DFT results

Q: What does AM05 give for Ta4Mo2ZnGa3 (Amm2)?
A: The electronic DOS in a window of about ±0.4 eV centered on the Fermi energy is 0.336 states/eV per atom.

Q: What does PBEsol give for a free-standing 2D crystal of niobium(IV) telluride?
A: The electronic DOS in a window of about ±0.4 eV centered on the Fermi energy is 0.880 states/eV per atom.

Q: What does SG4 give for BaAgF6 (C2/m)?
A: The electronic DOS in a window of about ±0.4 eV centered on the Fermi energy is 0.433 states/eV per atom.

Q: What does HSE06 give for neutral antisite indium on the gold sublattice in hexagonal SrAu2In (P6_3/mmc) (32 atoms/cell)?
A: The electronic DOS in a window of about ±0.4 eV centered on the Fermi energy is 0.379 states/eV per atom.

Q: What does r²SCAN give for cubic Sr2ScTiO6 (Fm-3m)?
A: The electronic DOS in a window of about ±0.4 eV centered on the Fermi energy is 0.532 states/eV per atom, the G_VRH is 90.61 GPa, the VRH Young's modulus is 228.4 GPa, the elastic stiffness coefficient c11 is 313.8 GPa, the elastic stiffness coefficient c12 is 81.25 GPa and the elastic stiffness coefficient c44 is 76.63 GPa.

Q: What does r²SCAN give for a neutral Pt vacancy (site 2 of 2) in Pt2Cu3Al4 (P2/m) (36-atom cell)?
A: The electronic DOS in a window of about ±0.4 eV centered on the Fermi energy is 0.336 states/eV per atom.

Q: What does PBEsol give for neutral hydrogen in an interstitial position in trigonal YbAl2Si2 (P-3m1) (30 atoms/cell) (remark: doubtful: the average over energy may be far from the value at the Fermi level itself, and can even change the other way)?
A: The electronic DOS in a window of about ±0.4 eV centered on the Fermi energy is 1.972 states/eV per atom.

Task: estimate the TM result for double perovskite Ba2FeWO6 (Fm-3m).
Answer: electronic DOS in a window of about ±0.4 eV centered on the Fermi energy 0.274 states/eV per atom, spin polarisation near the Fermi level -99.86 % and largest on-site spin moment 3.695 μB
As measured, Ba2FeWO6 (I4/m) has an ordered moment of 3.49 μB (for Fe, 10 K, neutron powder diffraction).

Q: What does PBEsol give for monoclinic Ti5NbCo6 (C2/m) (remark: doubtful: it relaxed to a cell whose proportions differ from the given one's by over 8%)?
A: The electronic DOS in a window of about ±0.4 eV centered on the Fermi energy is 0.922 states/eV per atom.

Task: estimate the HSE06 result for a zirconium substitutional on titanium in tetragonal HfTiTaPd (P4mm) (1/8 substitution).
Answer: electronic DOS in a window of about ±0.4 eV centered on the Fermi energy 0.696 states/eV per atom

Task: estimate the HSE06 result for a neutral zinc-site vacancy (site 1 of 3) in tetragonal Ba2AgZn4Ge3 (P-4m2) (40 atoms/cell).
Answer: electronic DOS in a window of about ±0.4 eV centered on the Fermi energy 0.311 states/eV per atom

Q: What does BLYP give for orthorhombic ZrTa5Mo6 (Immm)?
A: The electronic DOS in a window of about ±0.4 eV centered on the Fermi energy is 0.873 states/eV per atom.